SevenNet-l3i5 (machine-learned potential) gives In4PAs2Sb (R3m) (+2% biaxial strain in the (0001) plane) a total energy per atom referenced to zero strain of 6.400 meV/atom and a mean biaxial stress (tension positive) of 1.641 GPa.
Stillinger-Weber (force field) predicts that a two-dimensional structure of WSeTe (remark: without LO-TO splitting) has a highest phonon wavenumber at q = 0 (without LO–TO splitting) of 343 cm⁻¹.
GLLB-SC predicts that BaSrTi2O6 (I4mm) (-2.4% biaxial strain in the (001) plane) (remark: doubtful) has an orientationally averaged effective hole mass (harmonic average) of 1.619 m0.
PBEsol gives CoAg (Fdd2) a net spin moment of 0.86 μB/atom.
PBE gives NaMo2O4 (I41/amd) (remark: doubtful: the average over energy may be far from the value at the Fermi level itself, and can even change the other way) a DOS within ~0.4 eV of EF of 0.478 states/eV per atom.
PET-MAD-S 1.6 (machine-learned potential) gives Al2GaP2As (P3m1) an average volume per atom of 21.2 Å³ per atom.
SCAN gives layered hexagonal AlN (started as P63/mmc) an average volume per atom of 9.6 Å³ per atom. In the lab, AlN (P63mc) shows a volume of 10.43 Å³/atom (diffraction).
LDA predicts that WMoO6 (P4/mmm) (at 7.5 GPa) has a calculated band gap Eg of 0.00 eV.
PBEsol predicts that MgSnO2 (P4mm) has a calculated minimum direct band gap of 1.673 eV.
GFN1-xTB (tight binding) predicts that Ga3AlO6 (Cm) has an average volume per atom of 11.1 Å³ per atom.
LDA predicts that W4S3Se5 (P3m1) has an orientationally averaged effective hole mass (harmonic average) of 0.884 m0.
PBEsol predicts that AlInO3 (R3c) (+0.8% biaxial strain in the (0001) plane) (remark: doubtful) has an orientationally averaged effective hole mass (harmonic average) of 3.191 m0.